* InSc2N3 (10-10) (No. 164), slab thickness = 8.5 Å: DFT (PBEsol) calculated band gap 0.29 eV
* SrCaSbI (P4/mmm): PBE+D4 calculated band gap 0.00 eV
* Al3Ga2Sc3N8 (No. 6): DFT (LDA) calculated band gap 2.76 eV
* SnHfS4 (No. 74): DFT (PBEsol) calculated band gap 0.34 eV
* Zn2HgCdS4 (11-20) (No. 156), slab thickness = 4.0 Å: HSE06@PBE calculated band gap 3.16 eV
* Mo2SeTe3 (No. 6): DFT (LDA) calculated band gap 0.00 eV
* Ga3AsSb2 (100) (No. 119), slab thickness = 8.5 Å: SCAN calculated band gap 0.51 eV
* orthorhombic ZnGeN2 (010), slab thickness = 16.0 Å: DFT (PBEsol) calculated band gap 1.67 eV; vs experiment: bulk ZnGeN2 (Pna21): band gap 3.4 eV (direct)
* Ag3Pd (11-20) (No. 187), slab thickness = 5.6 Å: DFT (r2SCAN) calculated band gap 0.00 eV
* Cs2SiCl6 (No. 225): r2SCAN+rVV10 calculated band gap 3.82 eV
* ZrSi2 (Fddd), (001) surface, 11.2 Å film: DFT (PBE) calculated band gap 0.00 eV; vs experiment: bulk ZrSi2 (phase not stated): band gap 0 eV (metallic, no gap)
* 1T-PtSe2 (No. 164), two-dimensional structure, 2 layers thick: DFT (PBEsol) calculated band gap 0.18 eV; vs experiment: PtSe2 (1T, P-3m1): band gap 1.95 eV (monolayer, film, scanning tunnelling spectroscopy)
* HgIn2Se4 (C2): DFT (PBEsol) calculated band gap 0.51 eV; vs experiment: HgIn2Se4 (I-4): band gap 1.45 eV
* SnGeSe3S (No. 6): r2SCAN+D3(BJ) calculated band gap 0.25 eV
* NbTa2N5 (No. 36): DFT (PBEsol) calculated band gap 0.93 eV
* Bi2Sb2Se3Te3 (010) (No. 8), slab thickness = 8.4 Å: DFT (PBE) calculated band gap 0.87 eV